First-principles data

DFT (PBEsol) run on BBO (space group R3c), -1% uniaxial strain along [0001] finished: volume = 13.5 Å³ per atom [measured: unstrained BaB2O4 (R3c): volume 13.72 Å³/atom (298 K, diffraction)]
r2SCAN+SOC run on Ti3Te (space group Pm-3n), +2% uniaxial strain along [001], other dimensions held finished: density of states within about 0.2 eV of the Fermi level = 1.445 states/eV per atom, energy relative to the unstrained cell = 4.677 meV/atom, uniaxial stress, positive in tension = 3.980 GPa
rev-vdW-DF2 run on W2SSeTe2 (space group P3m1) finished: theoretical smallest direct gap = 1.104 eV
DFT (PBEsol) run on Co3Cu3Bi2 (space group Amm2) finished: volume = 14.7 Å³ per atom
AM05 run on Sc5SeP4 (space group R-3m) (remark: doubtful: it includes the strain energy of another functional's geometry) finished: energy of formation = -1.57 eV per atom
DFT (PBEsol) run on Ni4CoY2Si3 (space group P-4m2), on the lattice of Y2CoNi4Ge3 finished: density of states within about 0.2 eV of the Fermi level = 0.836 states/eV per atom, spin polarisation near the Fermi level = -22.73 %, largest spin moment on one atom = 1.584 μB
DFT (r2SCAN) run on Co6N (space group P-31m), spins alternating (0001) planes finished: net moment = 0.00 μB per atom
SCC-DFTB+LJ (tight binding) run on C12H8O2S (space group C2/c), at 1 GPa (remark: doubtful) finished: hole mass (harmonic mean over directions) = 8.977 m_e
PET-OMat-S (machine-learned potential) run on Ni2Pd2GeSi (space group P4mm) finished: volume = 13.3 Å³ per atom
DFT (PBEsol) run on Sn2Si5 (space group R3m), on the lattice of Ge2Si5 finished: density of states within about 0.4 eV of the Fermi level = 0.114 states/eV per atom
r2SCAN+rVV10 run on MoNbTa2Se8 (space group Pmm2) finished: density of states within about 0.4 eV of the Fermi level = 0.553 states/eV per atom
DFT (PBEsol) run on PrKS2 (space group R-3m), -1.6% biaxial strain in the (0001) plane finished: strain normal to the (0001) plane = 1.237 %
PET-OMat-S (machine-learned potential) run on MnIrCoGe (space group F-43m) finished: lowest optical phonon at the zone centre (negative if imaginary) = 165.7 cm⁻¹
DFT (LDA) run on MoWP2As2 (space group Cm) (remark: doubtful: it includes the strain energy of another functional's geometry) finished: energy of formation = -0.40 eV per atom
RPA@r2SCAN run on VTaZnO6 (space group Cm) finished: energy of formation = -2.43 eV per atom
HSE06+D3 run on CdN3 (space group P21/c), at 4 GPa finished: theoretical band gap = 1.28 eV
hybrid DFT (HSE06) run on Na3Eu3Sb2Bi (space group P-62m) finished: net moment = 2.33 μB per atom
DFT (PBEsol) run on CuNiCoZr (space group Pmmm) finished: density of states within about 0.2 eV of the Fermi level = 0.255 states/eV per atom, mean Fermi velocity = 2.965 10⁵ m/s, shear modulus (Hill average) = 85.62 GPa, Young's modulus (Hill average) = 222.2 GPa, Poisson's ratio (Hill average) = 0.298, longitudinal speed of sound in a polycrystal = 5.808 km/s
DFT (PBEsol) run on In5C3N (space group P6_3mc) finished: volume = 16.5 Å³ per atom
DFT (r2SCAN) run on cobalt digermanide (space group P4_2/mnm), +1% biaxial strain in the (001) plane finished: density of states within about 0.2 eV of the Fermi level = 0.461 states/eV per atom, energy relative to the unstrained cell = 1.902 meV/atom, mean in-plane stress, positive in tension = 1.925 GPa
DFT (r2SCAN) run on Hg3SSe2 (space group P3m1), +1% uniaxial strain along [0001] finished: lattice constant a = 4.303 Å, lattice constant c = 21.42 Å, density = 7.656 g/cm³, mean distance to the nearest neighbour = 2.636 Å, shortest distance from Se to its first shell of neighbours = 2.668 Å, longest distance from Se to its first shell of neighbours = 2.702 Å
MACE-MPA-0 (machine-learned potential) run on ordered InTe0.5Se0.5 (space group Fmmm) finished: lowest optical phonon at the zone centre (negative if imaginary) = -29.11 cm⁻¹
WC run on MgYAu2 (space group P63/mmc) finished: volume = 20.4 Å³ per atom
MACE-MPA-0 (machine-learned potential) run on GaPdV6 (space group Pm-3) finished: lowest optical phonon at the zone centre (negative if imaginary) = 90.18 cm⁻¹